Calculated properties

## diamond-cubic Ge (space group Fd-3m)
GFN1-xTB (tight binding) results
V/N: 24 Å³ per atom
expt.: volume = 22.64 Å³/atom (298 K, diffraction)

## In2GaAl3SbAs5 (space group Cm)
DFT-r2SCAN results
V/N: 26 Å³ per atom